thallium(I) tetrachloroaluminate (TlAlCl4) (I4/mcm); PET-MAD-S 1.6 (machine-learned potential); volume per atom: 26 A^3/atom
WMoS2Se2 (P-6m2); PBE+D3(BJ); volume per atom: 19 A^3/atom
GaB2Sb3 (P3m1); DFT (r2SCAN); ρ_calc: 5.908 g cm⁻³; mean nearest-neighbour (NN) spacing: 2.360 Å; a: 3.889 Å; cell parameter along the c axis: 19.60 Å
titanium(IV) oxide (TiO2) (P42/nmc), at the lattice parameters of HfO2; DFT (LDA); calculated electronic band gap: 1.7 eV [experimental value: unstrained TiO2 (phase not stated): band gap 3.0 eV (298 K)]
InBAl4N6 (P3m1); PET-MAD-S 1.6 (machine-learned potential); elastic stiffness coefficient c11: 184.0 GPa; elastic stiffness coefficient c12: 262.9 GPa; elastic stiffness coefficient c13: 110.3 GPa; elastic stiffness coefficient c33: 426.0 GPa; elastic stiffness coefficient c44: 79.03 GPa
Al2In2P3Sb (Cmm2); mBJ; calculated smallest direct gap: 1.051 eV
LiNiY2Mg (Cmmm); PET-OMat-S (machine-learned potential); lowest ω_opt(Γ) (< 0 if imaginary): 58.26 cm-1
rocksalt lithium fluoride, -0.5% [001] uniaxial strain; DFT-PBEsol; strain energy Es: 0.072 meV/atom; σ_uniaxial (tensile > 0): -0.553 GPa
TiVCl6 (P-31m), +1.6% uniaxial strain along [0001], other dimensions held; vdW-DF-cx; calculated electronic band gap: 0.0 eV
antifluorite disilver telluride (Fm-3m); DFT (r2SCAN); volume per atom: 25 A^3/atom [experimental value: Ag2Te (P21/c): volume 22.56 Å³/atom (297 K, diffraction)]
ZrHf2SiO8 (R3m); MACE-MPA-0 (machine-learned potential); volume per atom: 10 A^3/atom
Cs2O6BrCl (Cm); DFT-PBE; electron effective mass m*: 1.05 mₑ